Computed values

When ZrScZn4 (space group No. 186) is calculated with PET-OMAD-S (machine-learned potential) (remark: without LO-TO splitting), the highest optical phonon frequency at Γ is 260 cm^-1.
We ran MACE-MPA-0+D3(BJ) (machine-learned potential) on Ge2HfSiO8 (space group No. 47) (remark: without LO-TO splitting) and found that its highest optical phonon frequency at Γ is 869 cm^-1.
When TlUF6 (space group No. 148) is calculated with HSE06 (remark: doubtful; without LO-TO splitting), the highest optical phonon frequency at Γ is 613 cm^-1.
We ran GFN1-xTB (tight binding) on AlB3NP3 (space group No. 6) (remark: without LO-TO splitting) and found that its highest optical phonon frequency at Γ is 806 cm^-1.
When VWAl (space group P3m1) is calculated with MACE-MPA-0 (machine-learned potential) (remark: without LO-TO splitting), the highest optical phonon frequency at Γ is 320 cm^-1.
When Ca2Ni2O5 (space group P4/mmm) is calculated with MACE-MPA-0 (machine-learned potential) (remark: without LO-TO splitting), the highest optical phonon frequency at Γ is 533 cm^-1.
When Na2LiCoH6 (space group No. 164) is calculated with MACE-MPA-0 (machine-learned potential) (remark: without LO-TO splitting), the highest optical phonon frequency at Γ is 1782 cm^-1.
We ran EAM (force field) on Fe4PtNi5 (space group No. 12) (remark: without LO-TO splitting) and found that its highest optical phonon frequency at Γ is 299 cm^-1.
When YSe (yttrium monoselenide) (space group No. 225) (in the YPo lattice) is calculated with PBEsol (remark: without LO-TO splitting), the highest optical phonon frequency at Γ is 103 cm^-1.
We ran PBEsol on Ti2ZnGa3 (space group No. 65) (remark: without LO-TO splitting) and found that its highest optical phonon frequency at Γ is 300 cm^-1.
When BaSrInVO6 (space group No. 216) is calculated with PET-OMat-S (machine-learned potential) (remark: without LO-TO splitting), the highest optical phonon frequency at Γ is 757 cm^-1.
We ran PET-OMat-S+D3(BJ) (machine-learned potential) on Cd5Zn2STe6 (space group Cm) (remark: without LO-TO splitting) and found that its highest optical phonon frequency at Γ is 280 cm^-1.
When rhombohedral potassium metaniobate (space group No. 160) (+2% (10-10) biaxial strain) is calculated with PBEsol (remark: without LO-TO splitting), the highest optical phonon frequency at Γ is 599 cm^-1. When unstrained KNbO3 (R3m) is measured, the highest zone-centre phonon is 600 cm⁻¹ (A1(TO) frequency).
We ran PET-OMAD-S (machine-learned potential) on Cd2Zn3Ga3 (space group No. 155) (remark: without LO-TO splitting) and found that its highest optical phonon frequency at Γ is 202 cm^-1.
When KBrI6 (space group No. 166) is calculated with PBEsol (remark: without LO-TO splitting), the highest optical phonon frequency at Γ is 191 cm^-1.
We ran HSE06 on NaNi2Ga (space group P63/mmc) (remark: without LO-TO splitting) and found that its highest optical phonon frequency at Γ is 275 cm^-1.